{"compound": "TiMoAuAl", "space_group": "Pmmm", "method": "rSCAN", "electronic density of states near the Fermi level (within about 0.2 eV) [states/eV per atom]": 0.618, "mean Fermi speed [10⁵ m/s]": 3.264}
{"compound": "TiMoAu", "space_group": "P4/nmm", "method": "SCAN", "formation energy [eV per atom]": -0.45}
{"compound": "HfTiN2O", "space_group": "I4mm", "method": "r²SCAN", "formation energy [eV per atom]": -2.35}
{"compound": "Mn2CdHgS3Se", "space_group": "Pm", "method": "MACE-MPA-0 (machine-learned potential)", "remark": "not the ground state", "cell volume per atom [Å³/atom]": 25.2}
{"compound": "rock-salt PbTe", "space_group": "Fm-3m", "system": "+2.25% uniaxial strain along [110]", "experiment": "unstrained PbTe (Fm-3m): volume 33.36 Å³/atom (120 K, diffraction)", "method": "GGA-PBEsol", "cell volume per atom [Å³/atom]": 33.7}
{"compound": "Mg2CdZnS4", "space_group": "P-4m2", "method": "PET-OMat-S+D3(BJ) (machine-learned potential)", "bulk modulus B0 [GPa]": 63}
{"compound": "löllingite-type ruthenium diarsenide", "method": "r²SCAN", "remark": "without LO-TO splitting", "highest optical phonon frequency at Γ [cm⁻¹]": 303}
{"compound": "FePtNi", "space_group": "I4mm", "system": "(110) biaxial strain, ε = +0.8%", "method": "LDA", "net magnetization [μ_B/atom]": 1.18}